Simulation summary

In experiments on Li2MnO2 (P-3m1), the volume is 9.38 Å³/atom (diffraction). With DFT-r2SCAN, we obtain for Li2MnO2 (Immm) (remark: not the ground state; doubtful: the run may have ended in a false, metastable or unconverged electronic or spin state) a V/N of 9.8 A^3/atom. As measured, unstrained Cu2ZnSnS4 (kesterite, I-4) has a = 5.427, c = 10.84 Å. As measured, unstrained Cu2ZnSnS4 (tetragonal, I-4) has a density of 4.49 g/cm³ (directly measured density). Calculations on CZTS (I-4) (+4.5% uniaxial strain along [100]) with DFT-PBE yield a cell length c of 10.76 Å, a density of 4.411 g/cm³, an average distance from each atom to its closest neighbor of 2.355 Å, a shortest Zn nearest-neighbour distance of 2.376 Å, a longest Zn bond length in the first coordination shell of 2.379 Å and a mean ε_trans of -1.639 %. With DFT-PBEsol, we obtain for a 2D sheet of Ga2Sb2S3Te3 (remark: doubtful) an ionization potential (IP) of 5.00 eV. With PET-OMat-S (machine-learned potential), we obtain for FeCd13 (C2/m) a min. optical phonon freq. at Γ (imag. as negative) of 30.05 1/cm. With DFT-PBEsol, we obtain for GeSi2O6 (C222) a length of lattice vector a of 5.143 Å, a unit cell dimension b of 9.045 Å, a cell length c of 5.667 Å, a density of 2.832 g/cm³, an average distance from each atom to its closest neighbor of 1.630 Å and a shortest O nearest-neighbour distance of 1.615 Å. Calculations on ordered Sn0.2Ge0.8Te (Cm) (+2.4% biaxial strain in the (001) plane, other dimensions held) with HSE06@PBE (remark: doubtful: the step to a band edge, which was taken from another method's bands, may not hold here) yield a calculated E_gap of 0.84 eV. With PET-OMat-S (machine-learned potential), we obtain for lanthanum orthotellurate (R-3) a V/N of 15.2 A^3/atom. Calculations on In2GaN3 (P3m1) (-1.5% biaxial strain in the (0001) plane) with DFT-PBEsol yield a V/N of 13.8 A^3/atom. With HSE06@PBE, we obtain for KBiTe2 (R-3m) a calculated E_gap of 1.56 eV. With DFT-PBEsol, we obtain for CrNiSe2 (P-3m1) a min. optical phonon freq. at Γ (imag. as negative) of 105.6 1/cm. Calculations on ordered AlAs0.5P0.5 (P-4m2) with DFT-PBE yield a length of lattice vector a of 3.971 Å, a cell length c of 5.615 Å, a density of 2.998 g/cm³ and an average distance from each atom to its closest neighbor of 2.418 Å. Calculations on a 2D sheet of MgSn2O3 (+1% uniaxial strain along a shortest lattice vector) with DFT (LDA) yield an electron affinity (EA) of 2.85 eV. Experimentally, TaC (Fm-3m) has a shear modulus of 221 GPa and a Young's modulus of 560 GPa. With DFT-PBEsol, we obtain for WC-type tantalum carbide a DOS within ~0.2 eV of EF of 0.813 states/eV per atom, a mean Fermi velocity ⟨vF⟩ of 3.740 10⁵ m/s, an isotropic shear modulus μ (Hill approximation) of 147.0 GPa, a Young's modulus (Voigt–Reuss–Hill average) of 380.9 GPa and an energy relative to the rock-salt phase of 426.0 meV per atom. With revPBE, we obtain for CaZnO2 (R3m) a calculated E_gap of 1.83 eV. With MACE-MPA-0 (machine-learned potential), we obtain for Mn3Fe3GaGe (P4mm) (+2.25% biaxial strain in the (001) plane) a V/N of 12.5 A^3/atom. With PBE+D3(BJ), we obtain for antimony trisulfide (R-3m) (+1% biaxial strain in the (0001) plane, other dimensions held) an average distance from each atom to its closest neighbor of 2.715 Å, a shortest Sb nearest-neighbour distance of 2.674 Å and a longest Sb bond length in the first coordination shell of 2.880 Å. Calculations on PtRh3CuAl3 (P4mm) with DFT-PBE yield a V/N of 13.6 A^3/atom. With WC, we obtain for YHg (Fm-3m) a calculated E_gap of 0.00 eV. With DFT-PBE, we obtain for V6FeAu (Pm-3) (on the lattice of V6FeNi) a DOS within ~0.2 eV of EF of 0.971 states/eV per atom. With DFT-r2SCAN, we obtain for Tl2OsBr6 (Fm-3m) a V/N of 30.4 A^3/atom. With PET-OMAD-S (machine-learned potential), we obtain for CaCdLi10 (P6/mmm) a V/N of 21.6 A^3/atom. Calculations on a 2D sheet of MoSTe (-1% uniaxial strain along a shortest lattice vector) with DFT-PBEsol yield a reciprocal of the direction-averaged inverse hole effective mass of 7.779 m0, an E(ε) − E(0) of 1.150 meV per atom and a uniaxial stress (tension positive) of -1.127 N/m. With PET-OMAD-S (machine-learned potential), we obtain for Sr2Zr2Sb3Cl3 (Amm2) a ΔEf of -1.20 eV atom⁻¹. With DFT-PBEsol, we obtain for ScTaIr6B (F-43m) a DOS within ~0.2 eV of EF of 0.376 states/eV per atom.